When tetragonal NaBF4 (sodium fluoborate) [I4_1/a, tetragonal] is calculated with r²SCAN, the volume is 10.6 Å³ per atom. As measured, NaBF4 (Cmcm) has a volume of 12.11 Å³/atom (diffraction).